r2SCAN+D3 gives galena (lead(II) sulfide) a shear modulus of a randomly oriented polycrystal of 33.3 GPa, an aggregate Young's modulus of 84.4 GPa, an isotropic transverse contraction ratio of 0.267, an elastic constant C11 of 148 GPa, an elastic constant C12 of 16.5 GPa and an elastic constant C13 of 16.5 GPa. When PbS (Fm-3m) is measured, the shear modulus is 32.6 GPa (galena), the Young's modulus is 83.3 GPa (galena, isotropic mean value for mineral), the Poisson's ratio is 0.267 (isotropic-solid value), the C11 is 127 GPa (galena, single crystal, 298 K) and the C12 is 29.8 GPa (galena, single crystal, 298 K).
rVV10 gives neodymium scandate (NdScO3) (No. 62) a shear modulus of a randomly oriented polycrystal of 82.3 GPa, an aggregate Young's modulus of 211 GPa, an isotropic transverse contraction ratio of 0.283, an elastic constant C11 of 268 GPa, an elastic constant C12 of 108 GPa and an elastic constant C13 of 121 GPa.
vdW-DF-cx predicts that thenardite-type cadmium orthosilicate has a shear modulus of a randomly oriented polycrystal of 41.6 GPa, an aggregate Young's modulus of 112 GPa, an isotropic transverse contraction ratio of 0.349, an elastic constant C11 of 187 GPa, an elastic constant C12 of 68.1 GPa and an elastic constant C13 of 132 GPa.
revPBE+D3 gives hcp Co (P63/mmc) a shear modulus of a randomly oriented polycrystal of 121 GPa, an aggregate Young's modulus of 311 GPa, an isotropic transverse contraction ratio of 0.281, an elastic constant C11 of 406 GPa, an elastic constant C12 of 187 GPa and an elastic constant C13 of 119 GPa. Experimentally, it has a shear modulus of 75 GPa, a Young's modulus of 207 GPa (hcp, average), a Poisson's ratio of 0.31 (hexagonal), a C11 of 319.5 GPa (hcp), a C12 of 165 GPa (single crystal, 300 K) and a C13 of 103 GPa (single crystal, 298 K).